DFT results

r2SCAN+rVV10 shifted to the HSE06 gap gives Cl4 I1 Sb1 (space group #1) an optical absorption edge at 10 μm⁻¹ (direct transitions only) of 1.75 eV and a maximum theoretical PV efficiency for a 0.5-micrometer-thick absorber (direct absorption only) of 28.1 %. r2SCAN+rVV10 predicts that Cd2 Cl6 Pb1 (space group #162) has a hull distance of 25 meV per atom, a cohesive energy of 2.93 eV atom⁻¹, a D_calc of 4.42 g/cm^3 and a formation energy E_f calculated with spin–orbit coupling (SOC) of -1.378 eV atom⁻¹. HSE06 predicts that F1 Nb3 O7 (space group #8) has a calculated minimum direct band gap of 4.62 eV and a calculated band gap including spin-orbit coupling of 3.89 eV. Measurements on F1 Nb3 O7 (Cmmm) find a band gap of 3.39 eV (powder, UV-Vis diffuse reflectance). r2SCAN+rVV10 predicts that C11H16BrClNOPt (space group #2) has an unsigned quadrupole coupling constant (QCC) of O of 9.94 MHz, a frequency of the uppermost O NQR line of 2.81 MHz, a Br-site V_zz of 76.1 ×10²¹ V/m², an EFG asymmetry parameter η at the Br site of 0.12, an unsigned quadrupole coupling constant (QCC) of Br of 568 MHz and a frequency of the uppermost Br NQR line of 285 MHz. r2SCAN shifted to the HSE06 gap gives In1 S1 (space group #160) a long-wavelength refractive index of 3.15, an ε_inf of 9.93, an index of refraction at 589 nm of 4.50, a Δn (long-wavelength limit) of 0.215, a birefringence value (Δn) at λ = 589 nm of 0.115 and an optical absorption edge at 1 μm⁻¹ (direct transitions only) of 1.91 eV. r2SCAN gives Au2 Ba1 Ga1 Sn1 (space group #119) an unsigned quadrupole coupling constant (QCC) of Ga of 13.6 MHz, a frequency of the uppermost Ga NQR line of 6.80 MHz, a Sn-site V_zz of -11.3 ×10²¹ V/m² and an EFG asymmetry parameter η at the Sn site of 0.00. r2SCAN shifted to the HSE06 gap predicts that Ca1 Cu2 La2 O7 (space group #139) has an ordinary refractive index at 589 nm of 4.75 and an index of refraction along c at a wavelength of 589 nm of 3.66. r2SCAN predicts that Cu4 La5 Mg1 (space group #123) has a C_abs/V of a small sphere in water (400–700 nm) of 22 μm²/μm³ and a C_abs/V of a small sphere in water (700–1350 nm) of 6.8 μm²/μm³. r2SCAN gives Ca1 Ga1 I1 O6 (space group #163) an average net Bader charge per Ca atom of 1.69 e, an average net Bader charge per Ga atom of 2.02 e, an average net Bader charge per I atom of 3.65 e and an average net Bader charge per O atom of -1.23 e. r2SCAN predicts that TlPb2NpO8 (space group Cmmm) has a volume per atom of 14.7 Å³ per atom. r2SCAN gives Ag4 Ga2 Mg1 Zn2 (space group #12) a silver 4d occupation number per atom of 9.8, a centroid of the occupied Ag 4d PDOS (E_F = 0) of -5.44 eV, a zinc 3d occupation number per atom of 10, a centroid of the occupied Zn 3d PDOS (E_F = 0) of -7.87 eV, a gallium 4s occupation number per atom of 1.4 and a centroid of the occupied Ga 4s PDOS (E_F = 0) of -6.47 eV. r2SCAN predicts that Fe2 S1 Se3 (space group #6) has a volume per atom of 15.7 Å³ per atom. HSE06 gives SrTi4O8 (space group P-1) a calculated minimum direct band gap of 1.69 eV. r2SCAN predicts that Al2 Dy1 Ni1 (space group #63) has an optical dielectric constant (real part, 633 nm) of -1.3 and an optical dielectric constant (imaginary part, 633 nm) of 19. r2SCAN gives Cu6 Mn1 Se8 Ta1 (space group #216) a paramagnetic Curie temperature θ_p of -172 K. r2SCAN+U gives TaMoO5 (space group C2/c) a magnitude of the Mo spin magnetic moment with spin-orbit coupling of 0.54 Bohr magnetons and a net μ_spin (SOC) of 1.00 μB per formula unit.